First-principles data

We ran PBE on CoCu [Pm-3m] and found that its E_form is 0.27 eV per atom. As measured, unstrained MgO (rocksalt, Fm-3m) has a highest zone-centre phonon of 396.5 cm⁻¹ (single crystal, 295 K, infrared reflectance). When wurtzite MgO [P63mc] (+1.8% shear strain between [1-100] and [0001]) is calculated with PBE (remark: without LO-TO splitting), the ω_max(Γ) is 522 1/cm. When AlInPAs [R3m] is calculated with r2SCAN, the calculated Eg is 1.53 eV. We ran revPBE on RhPt2 [P-3m1] (+0.75% isotropic strain within the (0001) plane) and found that its D(E) averaged from about 0.2 eV below to about 0.2 eV above EF is 1.912 states/eV per atom and its ⟨vF⟩ is 3.522 10⁵ m/s. In experiments on TiAl2 (Cmmm), a = 3.959, b = 12.094, c = 4.032 Å (diffraction, on the paper's own axes). In experiments on unstrained TiAl2 (I41/amd), the density is 3.512 g/cm³ (X-ray density). When ZrGa2-type TiAl2 (-1.2% axial strain in the [100] direction) is calculated with PBE, the lattice parameter along the a axis is 3.887 Å, the b lattice parameter is 12.18 Å, the lattice parameter c is 4.022 Å, the mass density is 3.552 g/cm³, the average nearest-neighbor distance ⟨dNN⟩ is 2.724 Å and the min. Ti–1NN distance is 2.721 Å. We ran HSE06 on CuZnS2 [P-6m2] (remark: doubtful: a missing or small moment may come from starting with too little spin, or none) and found that its largest local magnetic moment (spin contribution) is 0.001 μB. When InTiCN [R3m] is calculated with PBE, the calculated Eg is 0.17 eV. We ran PET-OMAD-S+D3(BJ) (machine-learned potential) on ordered In0.4Al0.6P [Imm2] and found that its lowest ω_opt(Γ) (< 0 if imaginary) is 55.15 1/cm. When Nb2Ru3Co3 [P-4m2] is calculated with PBEsol, the lattice parameter along the a axis is 3.741 Å, the lattice parameter c is 7.408 Å, the mass density is 10.66 g/cm³ and the average nearest-neighbor distance ⟨dNN⟩ is 2.611 Å. We ran r²SCAN+D4 on CdBe4S3Se2 [R3m] and found that its E_form is -0.98 eV per atom. Experiment gives CdTe (zinc blende, F-43m) a band gap of 1.5 eV. We ran GW (G0W0@PBE) on CdTe [P6422] (remark: doubtful: the step to a band edge, which was taken from another method's bands, may not hold here) and found that its calculated Eg (direct) is 0.760 eV. When NaCo3C [Amm2] is calculated with PBE, the atomic volume is 11.1 Å³ per atom. When InSbS4 [Cmmm] is calculated with r2SCAN, the atomic volume is 23.8 Å³ per atom. When InGaAlP3 [Imm2] is calculated with LDA, the calculated Eg (direct) is 1.357 eV. We ran PBE on RuNbO4 [I-4m2] and found that its D(E) averaged from about 0.2 eV below to about 0.2 eV above EF is 0.582 states/eV per atom. We ran GFN1-xTB (tight binding) on ordered WSe1.75Te0.25 [Cm] (+1.2% isotropic strain within the (100) plane) and found that its atomic volume is 19.3 Å³ per atom. We ran PBEsol on GeNiSi [F-43m] (-1% biaxial strain in the (001) plane) and found that its D(E) averaged from about 0.2 eV below to about 0.2 eV above EF is 0.327 states/eV per atom, its ⟨vF⟩ is 7.510 10⁵ m/s, its ΔE vs. the undeformed cell is 1.100 meV per atom and its ⟨σ∥⟩ (tension positive) is -1.371 GPa. We ran r2SCAN on ordered In0.25Sc0.75N [P-6m2] and found that its effective mass of electrons is 0.28 mₑ. When AuO2 (gold dioxide) [Fm-3m] is calculated with MACE-MPA-0 (machine-learned potential), the ΘD (elastic) is 342.7 K. We ran PBEsol on ZrSi2O6 [C222] (P = 2 GPa) and found that its d_max from Zr to its first coordination shell is 1.940 Å and its ΔV/V is -1.971 %. We ran PET-MAD-S 1.6 (machine-learned potential) on HfTa2NbN4 [Cmmm] and found that its atomic volume is 10.9 Å³ per atom. We ran PBEsol on NbRuCuAl [Pmmm] (under biaxial strain of +2.4% in the (001) plane, other dimensions fixed) (remark: doubtful) and found that its ⟨σ∥⟩ (tension positive) is 10.60 GPa. When ZrWN2 [P-6] (under biaxial strain of -3% in the (0001) plane, other dimensions fixed) is calculated with PET-OMat-S (machine-learned potential), the ΔE vs. the undeformed cell is 45.81 meV per atom and the ⟨σ∥⟩ (tension positive) is -21.67 GPa. In the lab, SiO2 (phase not stated) shows an electronic permittivity of 2.3 (from n squared). In the lab, SiO2 (quartz) shows a refractive index of 1.544 (white light). We ran PBEsol on orthorhombic tridymite (silica) [C2221] and found that its lowest ω_opt(Γ) (< 0 if imaginary) is 42.74 1/cm, its direction-averaged optical dielectric constant is 2.214 and its direction-averaged n(0) is 1.488.